DFT results

## C34H20F4O2 (space group P-1, #2), at a pressure of 1.5 GPa
HSE06+D3(BJ) results
mean atomic volume: 9.1 Å^3/atom
measured: C34H20F4O2 (P-1) at ambient pressure: volume = 10.09 Å³/atom (93 K, diffraction)

## RuAg2O5 (space group I4mm, #107)
vdW-DF2 results
mean atomic volume: 16.7 Å^3/atom

## ZrNbCAs (space group P-3m1)
r2SCAN results
mean atomic volume: 15.3 Å^3/atom

## HfRhPb (space group Pnma)
PET-OMAD-S (machine-learned potential) results
mean atomic volume: 19.9 Å^3/atom

## skippenite (Bi2Se2Te), [0001] axis strained uniaxially by +2.4%
GFN1-xTB (tight binding) results
mean atomic volume: 27.6 Å^3/atom
measured: unstrained Bi2Se2Te (R-3m): volume = 29.43 Å³/atom (diffraction)

## Fe3O4 (space group Cmcm, #63)
r2SCAN results
remark: not the ground state
mean atomic volume: 9.8 Å^3/atom
measured: Fe3O4 (Fd-3m): volume = 10.60 Å³/atom (298 K, diffraction)

## LiAgCu4Ga2S8 (space group Amm2, #38)
optPBE-vdW results
mean atomic volume: 19.7 Å^3/atom

## MgMn4Ga3 (space group R-3m)
r2SCAN results
mean atomic volume: 15.0 Å^3/atom